* Mn3Ga2Al (010) in Cmmm, #65, 11.4 Å film: PBEsol+DMFT largest lasting moment of a d shell in the paramagnet 3.479 μB, largest instantaneous moment of a d shell 3.631 μB
* BaPd4B in Pnma, neutral Pd interstitial, 24-atom cell: LDA density of states within about 0.4 eV of the Fermi level 0.307 states/eV per atom
* Nb2CSi (11-20) in P6_3/mmc, #194, 4.8 Å film: r²SCAN work function 4.0 eV
* Sc2HfGa5 in I4mm, #107, neutral vacancy on the scandium sublattice, 64-atom cell: HSE06 density of states within about 0.4 eV of the Fermi level 0.350 states/eV per atom
* clinopyroxene NaScGe2O6: HSE06 lattice constant a 10.26 Å, lattice constant b 9.173 Å, lattice constant c 5.617 Å, density 4.089 g/cm³, mean distance to the nearest neighbour 1.834 Å, β of the conventional cell 108.1 ° [experimental value: a = 10.171, b = 9.155, c = 5.572 Å (single crystal, 293 K, single-crystal X-ray diffraction, on the paper's own axes)]
* La4Sn2O (100) in I4/mmm, #139, 7.2 Å film: r²SCAN surface energy 0.9 J/m2
* PdSi3P4 in I-42m, neutral P vacancy, 32-atom cell, from the pure elements: LDA (remark: doubtful: it includes the strain energy of another functional's geometry) formation energy 1.6 eV
* CuAgZnSiS2Te2 in C2, #5: M06-SX theoretical band gap 1.0 eV
* TiIrCoAl in F-43m, #216, copper incorporated on the iridium sublattice, 1 in 8: r²SCAN (remark: doubtful: the average over energy may be far from the value at the Fermi level itself, and can even change the other way) spin polarisation near the Fermi level 60.83 %
* Ni8Au3 in C2/m, #12: PBEsol formation energy 0.1 eV/atom
* ordered SrS0.2Se0.8 (100) in I4/mmm, #139, 8.7 Å film: HISS theoretical smallest direct gap 3.026 eV
* InHBr (110) in C2/m, #12, 12.7 Å film: PBEsol distance between the film's outermost nuclei 10.93 Å, shortest distance between two atoms 0.765 Å
* SnSi2Ge3 in P2_1, #4, neutral tin on the germanium site (next to 1 Si and 3 Sn), 24-atom cell, from the pure elements: SCAN (remark: doubtful: it includes the strain energy of another functional's geometry) formation energy 0.6 eV
* TiPtCuAl (110) in F-43m, #216, 8.6 Å film: PET-OMat-S (machine-learned potential) surface energy 1.6 J/m2
* LiMgN in F-43m, neutral N vacancy, 48-atom cell, from the pure elements: r2SCAN+rVV10 (remark: doubtful: it includes the strain energy of another functional's geometry) formation energy 5.4 eV
* HfCoAl in P-62m: PBEsol volume 15 Å³/atom
* Ca2CrPO7 in Cm, #8, neutral vacancy on the calcium sublattice, 33-atom cell: r2SCAN+rVV10 net spin moment of the cell 1 μB, largest spin moment on one atom 0.672 μB
* MgHg4Se5 in I-4m2: N12-SX theoretical band gap 0.4 eV
* La3Pt2Zn4 in C2/m, #12, copper incorporated on the platinum sublattice, 1 in 6: vdW-DF3-opt2 density of states within about 0.4 eV of the Fermi level 0.764 states/eV per atom
* Y2Pt2Pd4B in I4/mmm, #139, neutral hydrogen interstitial defect, 36-atom cell: r²SCAN largest shift of a host atom 0.106 Å
* Ba2CdAsP in Ima2, #46: PBEsol formation energy -0.9 eV/atom
* L1₂-ordered Pd3Ag (111), 6.8 Å film: PBEsol (remark: doubtful) density of states within about 0.2 eV of the Fermi level 1.412 states/eV per atom
* ordered Ga0.5Al0.5Sb (110) in I-42d, #122, 4.3 Å film: HSE06 ionization potential 5.4 eV
* LaYNiCu in F-43m, (110) surface, 4.9 Å film: r²SCAN work function 2.7 eV
* Ag3In in C2/m, #12, zinc incorporated on the indium sublattice, 1 in 8: r²SCAN lattice constant a 5.888 Å, lattice constant b 5.887 Å, lattice constant c 8.859 Å, mean distance from the doped site to its 12 nearest neighbours 2.897 Å, change in volume per atom -1.140 %
* HfTiSi (10-10) in P-62m, #189, 18.0 Å film: WC (remark: doubtful: it includes the strain energy of another functional's geometry) surface energy 2.6 J/m2
* In2GaAlTe4 (100) in I-42m, #121, 8.3 Å film: HISS ionization potential 5.8 eV
* Pt2Al3 in P-3m1, #164: HSE06 density of states within about 0.4 eV of the Fermi level 0.158 states/eV per atom
* CaMgLa2 (110) in P4mm, #99, 13.0 Å film: PBEsol density of states within about 0.2 eV of the Fermi level 1.288 states/eV per atom
* Ti3Co2Au3 in P-62m, #189: HSE06 density of states within about 0.4 eV of the Fermi level 0.414 states/eV per atom
* La2GeI2 in P-3m1, #164, isolated sheet, 1 layer: r2SCAN+rVV10 electron effective mass 0.30 m_e
* WIrCo2 in Cmcm, #63: r2SCAN+rVV10 density of states within about 0.2 eV of the Fermi level 0.434 states/eV per atom, spin polarisation near the Fermi level 12.99 %, largest spin moment on one atom 1.063 μB